Simulation summary

compound & space group & case & functional & remark & result & observed \\
\hline
(0001) Nb3Te4 surface & P63/m, #176 & 7.3 Å thin film & r²SCAN & - & D(E) averaged from about 0.2 eV below to about 0.2 eV above EF 0.594 states/eV per atom & - \\
In9MgLa2 & P-3m1, #164 & Mg_{In} (q = 0) defect (next to 8 In, 3 La and 1 Mg), 36-atom simulation cell, with respect to the elemental phases & SevenNet-0 (machine-learned potential) & - & defect formation enthalpy ΔHf 0.23 eV & - \\
(010) CdNaSb surface & Pnma, #62 & 4.7 Å thin film & GGA-PBEsol & - & ionization potential 3.85 eV & - \\
AlBN2 & - & (11-20) film, about 9 Å thick ({110} on the underlying cubic axes) & HSE06@PBE & - & ionization potential 5.97 eV & - \\
(11-20) GaBSb2 surface & R3m, #160 & 8.0 Å thin film & GGA-PBEsol & - & average nearest-neighbor distance 2.346 Å; separation of the film's two opposite outermost atomic planes 7.180 Å; closest atom–atom distance 2.236 Å & - \\
(11-20) Al2PAs surface & R3m, #160 & 4.0 Å thin film & GGA-PBE & - & average nearest-neighbor distance 2.348 Å; separation of the film's two opposite outermost atomic planes 2.583 Å; closest atom–atom distance 2.302 Å & - \\
MgSiO3 & C2/m, #12 & - & GGA-PBE & - & V/N 10.4 Å³ per atom & MgSiO3 (Pbca): volume 10.41 Å³/atom (diffraction) \\
SnSi2Ge3 & P3m1 & (11-20) surface, 4.0 Å film, hydrogen-capped & GGA-PBE & - & ionization potential 4.88 eV & - \\
Tl2CdGeTe4 & I-42m & - & r²SCAN & - & V/N 32.9 Å³ per atom & volume 31.08 Å³/atom (175 K, diffraction) \\
(11-20) AlYO3 surface & R-3c, #167 & 8.0 Å thin film & r²SCAN & - & conduction band minimum below the vacuum level 2.09 eV & - \\
GaLiCs2HF5 & Cm, #8 & - & PET-MAD-S 1.6 (machine-learned potential) & - & B0 26 GPa & - \\
In4Ga2Se5S & Cm & sheet, 2 layers & HSE06@PBE & doubtful & ionization potential 6.08 eV & - \\
(010) Ge2Sb2Te5 surface & Cm, #8 & 12.0 Å thin film & optB88-vdW & doubtful: it includes the strain energy of another functional's geometry & surface energy 0.29 J/m2 & - \\
MgZn3O4 & Cm & Mn substituting for Zn (site 1 of 3), under -2.4% of biaxial strain in the (11-20) plane, 1 in 12 & GGA-PBEsol & - & net spin magnetisation per cell 4.969 Bohr magnetons; largest single-site spin moment (m_max) 3.750 Bohr magnetons & - \\
WMoSe4 & P-6m2 & neutral Se-on-Mo antisite, 24-atom cell & rev-vdW-DF2 & doubtful: the moment doesn't fit the electron count, so bands are partly filled on this k-mesh & net spin magnetisation per cell 0.625 Bohr magnetons; largest single-site spin moment (m_max) 0.197 Bohr magnetons & - \\
(11-20) wurtzite AlP surface & - & 3.9 Å thin film & GGA-PBE & - & conduction band minimum below the vacuum level 3.76 eV & - \\
MoWTe4 & P-6m2, #187 & - & HSE06@PBE & - & calculated largest eigenvalue gap in the neighborhood of the Fermi level 1.155 eV; calculated energy gap between occupied and unoccupied states 1.155 eV & - \\
AlSc3N4 & R-3m, #166 & V_{Al} (q = 0) defect, supercell size: 32 atoms & GGA-PBEsol & doubtful: the moment doesn't fit the electron count, so bands are partly filled on this k-mesh & net spin magnetisation per cell 0.838 Bohr magnetons; largest single-site spin moment (m_max) 0.097 Bohr magnetons & - \\
SiGe & Amm2, #38 & Si_{Ge} (q = 0) defect (next to 1 Ge and 3 Si), in-plane biaxial strain of -1.2%, (100) orientation (pseudocubic {110}), 32-atom simulation cell & RPBE & - & calculated largest eigenvalue gap in the neighborhood of the Fermi level 0.426 eV; calculated energy gap between occupied and unoccupied states 0.426 eV & Si0.5Ge0.5 (alloy, amorphous): optical gap 1.45 eV (film, hydrogenated a-Si,Ge:H, about 50 at.% Ge, glow discharge, Tauc plot) \\
Bi3SbTe6 & - & 2D slab & GGA-PBEsol & - & cell parameter a 4.307 Å; cell length b 7.473 Å; distance between the outermost atomic planes 7.485 Å & - \\
GaInTeS & R3m, #160 & - & r2SCAN+rVV10+SOC & doubtful: it includes the strain energy of another functional's geometry & ΔH_mix relative to InGaS2 (R3m) and InGaTe2 (R3m) 107.3 meV per atom & - \\
HgCdSeTe & R3m, #160 & - & Stillinger-Weber (force field) & - & V/N 30.9 Å³ per atom & - \\
(311) diamond-cubic Ge surface & - & film thickness: 8.7 Å, termination: H & HSE & - & conduction band minimum below the vacuum level 3.42 eV & - \\
SnPb2SiCl12 & C2, #5 & - & r2SCAN+D3(BJ) & doubtful: it includes the strain energy of another functional's geometry & ΔH_mix relative to PbSiCl6 (P312) and PbSnCl6 (P312) -0.101 meV per atom & - \\